First-principles data

compound	space group	case	method	remark	result	experiment
trigonal Zr₂NbC₃	P3̄m1	-	LDA	-	density of states at the Fermi energy 0.293 states/eV per atom	-
cubic NiMn₂Se₄	Fd3̄m	-	PBE	doubtful	density ρ 5.881 g/cm3; average nearest-neighbour interatomic distance 2.380 angstrom; cell parameter a 10.30 angstrom; mean distance d_avg of the 4 nearest atoms from the Se site 2.474 angstrom	-
tetragonal AlNbCo₆	P4/mmm	-	r²SCAN	-	calculated VBM–CBM gap 0.00 eV	-
Pb6SeTe5	C2/m	+2.4% biaxial strain in the (100) plane	PBE	-	cell parameter a 23.44 angstrom; unit-cell edge length b 4.702 angstrom; c 8.161 angstrom; density ρ 7.713 g/cm3; average nearest-neighbour interatomic distance 3.235 angstrom; minimum distance from Te to its nearest neighbors 3.270 angstrom	-
monoclinic Y₂ZnZrO₆	P2₁/c	-	MACE-MPA-0+D3(BJ) (machine-learned potential)	without LO-TO splitting	top zone-centre optical mode 686 cm^-1	-
tetragonal ordered MnSe₀.₂₅Te₀.₇₅	P4mm	under biaxial strain of -0.5% in the (001) plane	LDA	-	calculated minimum direct band gap 0.356 eV	-
orthorhombic ordered In₀.₅Ga₀.₅S₀.₅Te₀.₅	Pmn2₁	under uniaxial strain of +3% in the [100] direction, other dimensions fixed	PBEsol	-	m_h* (harmonic average over directions) 0.477 mₑ; strain energy 4.684 meV/atom; σ (uniaxial, tension positive) 2.050 GPa	-
beta-HGaO₂	Pmn2₁	+2% (001) biaxial strain, out-of-plane dimension fixed	WC	-	calculated minimum direct band gap 2.905 eV	HGaO2 (α, Pnma): optical gap 5.27 eV (direct allowed transition, sol-gel dip-coated film on quartz, UV-VIS absorption)
trigonal tellurium	-	under biaxial strain of +0.5% in the (0001) plane	PBE	-	lowest optical-branch frequency at the BZ center (negative for an imaginary mode) 82.10 cm^-1	-
ScAsSe₂Te	-	2D form	HSEsol	-	calculated VBM–CBM gap 0.60 eV	-
tetragonal YSc₂In₃N₆	P4mm	P4mm-ordered, unlike-pair fraction 0%	PBEsol	-	cell parameter a 3.288 angstrom; c 13.82 angstrom; density ρ 6.750 g/cm3; average nearest-neighbour interatomic distance 2.245 angstrom	-
tetragonal NbSi₂C₃	I4̄m2	-	r²SCAN	-	cell parameter a 3.166 angstrom; c 13.96 angstrom; density ρ 4.393 g/cm3; average nearest-neighbour interatomic distance 1.934 angstrom	-
rhombohedral CaFe₄O₈	R3̄m	-	PET-OMat-S (machine-learned potential)	-	volume 12.1 A^3/atom	-
orthorhombic ordered Ga₀.₇₅Al₀.₂₅P₀.₅Sb₀.₅	Amm2	-	PBEsol+D3	-	volume 24.2 A^3/atom	-
beta-SrSi2	I41/amd	+2.4% uniaxial strain along [001]	MS2	-	density of states within about 0.2 eV of the Fermi energy 0.279 states/eV per atom	-
fcc ruthenium metal	-	-	PBE	doubtful: it includes the strain energy of another functional's geometry	energy relative to hcp 109.3 meV/atom	-
orthorhombic SnC₂O₆	C222	-	mBJ	-	m_h* (harmonic average over directions) 3.106 mₑ	-
orthorhombic TiTaO₄	Cmmm	pressurized to 5 GPa	PBEsol	-	distance from oxygen to the furthest atom in its first coordination sphere 2.015 angstrom; relative volume change -2.098 %	-
orthorhombic ordered Ga₀.₈Al₀.₂As	Imm2	under uniaxial strain of -2.25% in the [100] direction, other dimensions fixed	PBE+D3	-	m_h* (harmonic average over directions) 0.108 mₑ	-
orthorhombic WTiSi₂	Pmc2₁	-	PBE	-	density of states within about 0.2 eV of the Fermi energy 0.698 states/eV per atom	-
rhombohedral ordered AlSb₀.₂As₀.₈	R3m	-	GFN1-xTB (tight binding)	-	lowest optical-branch frequency at the BZ center (negative for an imaginary mode) -25.86 cm^-1	-
tetragonal ordered SrHf₀.₅Zr₀.₅O₃	P4/mmm	pressurized to 20 GPa	PBEsol	doubtful	m_h* (harmonic average over directions) 1.148 mₑ	-
Al2PAs	R3m	-1.5% uniaxial strain along [1-100], other dimensions held	PET-OMat-S (machine-learned potential)	-	strain energy 2.244 meV/atom; σ (uniaxial, tension positive) -2.155 GPa	-
trigonal ordered CdS₀.₅Se₀.₅	P3m1	-	HSE06+D3(BJ)	-	calculated minimum direct band gap 1.736 eV	-
orthorhombic Cd₅ZnP₂BiAs	Amm2	under biaxial strain of +3% in the (001) plane	PBEsol	-	cell parameter a 6.913 angstrom; unit-cell edge length b 8.855 angstrom; c 8.360 angstrom; density ρ 6.317 g/cm3; average nearest-neighbour interatomic distance 2.520 angstrom; minimum distance from Cd to its nearest neighbors 2.540 angstrom	-
trigonal Sn₅C₇Si₄	P3m1	-	PBEsol	-	density ρ 5.621 g/cm3; average nearest-neighbour interatomic distance 2.029 angstrom; cell parameter a 2.977 angstrom; c 30.42 angstrom; mean distance d_avg of the 4 nearest atoms from the C site 1.916 angstrom	-
rhombohedral thallium bismuth sulfide	R3̄m	-	PBE	-	volume 28.0 A^3/atom	volume 26.59 Å³/atom (295 K, diffraction)
InRuSn4	I4/mcm	-	PBEsol	-	lowest optical-branch frequency at the BZ center (negative for an imaginary mode) 41.69 cm^-1	-
CoNi3B2	Fmm2	+1% uniaxial strain along [001]	PBEsol	-	density of states within about 0.2 eV of the Fermi energy 0.742 states/eV per atom; spin polarization P close to the Fermi level -15.01 %; max. atomic spin moment m_s 0.517 μB; strain energy 1.025 meV/atom; σ (uniaxial, tension positive) 3.646 GPa	-
monoclinic Ta₃MoSi₄	Pm	-	PBEsol	-	density of states within about 0.2 eV of the Fermi energy 0.558 states/eV per atom	-
rutile magnesium fluoride	-	pressurized to 10 GPa	MACE-MPA-0 (machine-learned potential)	-	volume 10.4 A^3/atom	MgF2 (P42/mnm) at ambient pressure: volume 10.73 Å³/atom (diffraction)
tetragonal Ir₂Cu	I4/mcm	under biaxial strain of +2% in the (001) plane	PBEsol	-	density of states within about 0.2 eV of the Fermi energy 1.248 states/eV per atom; strain energy 11.10 meV/atom; average in-plane stress (tensile positive) 7.367 GPa	-